Simulation summary

We ran PBE+D3 on rock salt sodium bromide in Fm-3m, #225 and found that its atomic volume is 26.6 Å^3/atom. Experiment gives NaBr (Fm-3m) a volume of 26.65 Å³/atom (305 K, diffraction).

When Cu4ClI3 in Cm (at 0.5 GPa) is calculated with PET-OMat-S+D3(BJ) (machine-learned potential), the atomic volume is 24.2 Å^3/atom.

We ran rev-vdW-DF2 on Ge2SbGaTe5 in P3m1, #156 and found that its atomic volume is 28.3 Å^3/atom.

We ran r2SCAN+rVV10 on cerussite (PbCO3) in Pnma (+1% biaxial strain in the (001) plane) and found that its atomic volume is 13.0 Å^3/atom. As measured, unstrained PbCO3 (Pnma) has a volume of 13.54 Å³/atom (diffraction).

We ran PET-MAD-S 1.6 (machine-learned potential) on cotunnite-type calcium dihydride and found that its atomic volume is 11.8 Å^3/atom. In experiments on it, the volume is 11.98 Å³/atom (diffraction).

We ran PBE on HfZr3Se8 in P-42m, #111 and found that its atomic volume is 24.1 Å^3/atom.

We ran LDA on HfSn2GeO8 in Cmm2, #35 (under uniaxial strain of -3% in the [100] direction) and found that its atomic volume is 11.1 Å^3/atom.

We ran PET-OMat-S (machine-learned potential) on AuInSn3 in Cc, #9 (under uniaxial strain of -1.5% in the [001] direction) and found that its atomic volume is 26.1 Å^3/atom.

We ran PET-OMAD-S (machine-learned potential) on Au4InBi in R3, #146 and found that its atomic volume is 20.1 Å^3/atom.

We ran GFN1-xTB (tight binding) on Ge4Sn in I-4m2, #119 and found that its atomic volume is 25.8 Å^3/atom.

We ran r2SCAN+D3(BJ) on Mg4SeTe3 in Pmm2, #25 and found that its atomic volume is 31.1 Å^3/atom.

When VSn2Se6 in P-3m1 is calculated with PBE+D3(BJ), the atomic volume is 23.4 Å^3/atom.